DFT results

## Cd4Te2SeS (space group I-4, No. 82)
r²SCAN results
atomic volume: 30.9 Å3/atom

## NaCl-type NaBr
r²SCAN results
atomic volume: 26.3 Å3/atom
observed: volume = 26.64 Å³/atom (diffraction)

## SrRbBO3 (space group P63/mmc, No. 194)
r²SCAN results
magnetization M: 0.00 μB per atom

## α-CaH2
r²SCAN, harmonic results
r2SCAN frequency of the lowest optical mode at Γ (negative values denote imaginary frequencies): 122 cm⁻¹
maximum Γ-point phonon frequency ω_max (r²SCAN, no non-analytic term correction): 1168 cm⁻¹
DFT (r2SCAN) frequency of the lowest-lying period-doubling lattice mode (imaginary taken as negative): 86 cm⁻¹
r2SCAN most negative phonon frequency (0 if no imaginary modes): 0 cm⁻¹
maximum phonon frequency (r2SCAN): 1204 cm⁻¹
mean vibrational frequency from the r²SCAN functional: 647 cm⁻¹

## MgCdZn2Se4 (space group I-4)
HSE results
calculated bandgap energy: 2.42 eV

## Zn2OSe (space group I-42d, No. 122)
r²SCAN results
elastic shear modulus: 35 GPa
E: 95 GPa

## BaCu2S2 (barium copper sulfide) (space group I4/mmm, No. 139)
HSE results
calculated minimum vertical gap between the valence and conduction bands: 1.44 eV
calculated band-gap energy (incl. SOC): 1.44 eV
observed: BaCu2S2 (phase not stated): band gap = 2.3 eV; BaCu2S2 (α, Pnma): band gap = 2.3 eV

## MgBaSbF (space group P4/nmm, No. 129)
r²SCAN results
E_f: -2.21 eV per atom

## Ba2CuO2Br (space group R-3m)
r²SCAN+rVV10 results
bulk elastic modulus: 48 GPa

## Cu(IO3)2 (space group P21/m)
r²SCAN+U+rVV10 results
bulk elastic modulus: 43 GPa

## antiperovskite BiCa3N
HSE results
calculated bandgap energy: 1.05 eV

## V-Pt compound V5Pt (space group C2/m, No. 12), (100) surface
r²SCAN results
surface energy: 2.96 J m⁻²

## ScMoSi (space group Pnma), (210) surface
r²SCAN results
surface energy: 1.99 J m⁻²

## Li3SbO4 (space group P2/c, No. 13)
G0W0 with the Bethe-Salpeter equation (from r²SCAN) results
remark: estimated for the indirect exciton, with the direct one at 5.56 eV
calculated optical bandgap at the G0W0/BSE level: 5.47 eV

## ZnGaAsS (space group R3m)
r²SCAN results
ρ_calc: 4.73 g/cm³
decomposition energy ΔE_d (compound minus competing phases): 40 meV per atom
crystal binding energy relative to isolated atoms: 3.21 eV per atom

## Sb6O13 (space group Cm, No. 8)
r²SCAN+rVV10 results
E_f: -1.49 eV per atom
observed: Sb6O13 (Fd-3m): formation enthalpy = -2805.8 kJ/mol (298 K)

## Rb2NaCrF6 (rubidium sodium chromium fluoride) (space group Fm-3m, No. 225)
r²SCAN+U results
remark: the magnetic order is undecided
magnetization M: 0.30 μB per atom

## B1 BiLa
r²SCAN+rVV10 results
atomic volume: 36.4 Å3/atom

## SrBaSiS4 (space group P21/m, No. 11)
diffusion Monte Carlo on cohesion (with LDA's fixed nodes, against r²SCAN+rVV10) results
diffusion Monte Carlo correction to the cohesive energy: -0.22 eV per atom

## Ta-Ir-Be compound TaIrBe (space group Pnma, No. 62)
r²SCAN results
calculated bandgap energy: 0.00 eV

## TaMo7 (space group Immm), (105) surface
r²SCAN results
E_vac − E_F: 3.89 eV

## Li4B2O5 (space group C2/c, No. 15)
AFQMC on cohesion (against r²SCAN) results
auxiliary-field quantum Monte Carlo correction to the cohesive energy: 0.00 eV per atom

## Pd2S3 (palladium sulfide) (space group Pmmn, No. 59)
rev-vdW-DF2 results
atomic volume: 20.7 Å3/atom

## Na6BaI8 (sodium barium iodide) (space group Fm-3m, No. 225)
HSE results
calculated minimum vertical gap between the valence and conduction bands: 4.64 eV

## FeB-type NiY
r²SCAN results
E_f: -0.37 eV per atom

## gamma-Mg2GeO4
AFQMC on the volume (with the RPA's size correction) results
bulk modulus K calculated with AFQMC: 180 GPa
volume from auxiliary-field quantum Monte Carlo: 10.04 Å3/atom
AFQMC volume correction: 0.2 %
observed: bulk modulus = 179 GPa (spinel, single crystal, 298 K, adiabatic), volume = 10.01 Å³/atom (diffraction)

## half-Heusler BiCuMg
the RPA on a second structure type (on r²SCAN's orbitals) results
ΔE_RPA (ZrBeSi-type phase − this phase): 214 meV per atom

## Rb2TeS4 (space group C2/m, No. 12)
HSE results
calculated minimum vertical gap between the valence and conduction bands: 2.46 eV

## Ni-Ir compound Ni3Ir2 (space group R-3m, No. 166), (0001) surface
r²SCAN results
surface energy: 2.10 J m⁻²

## AlIn2AsSe3 (space group Cm, No. 8), (010) surface
r²SCAN+rVV10 results
valence band maximum below the vacuum level: 5.65 eV

## SrMn2Sb2 (strontium manganese antimonide) (space group I4/mmm, No. 139)
r²SCAN results
maximum on-site magnetic moment: 4.11 Bohr magnetons
magnetisation μ_0M: 0.00 T
energetic preference for ferromagnetism over the lowest-lying alternative ordering: -304 meV per magnetic atom

## Zr-Ir compound ZrIr (space group Cmcm, No. 63), (151) surface
r²SCAN results
E_vac − E_F: 3.98 eV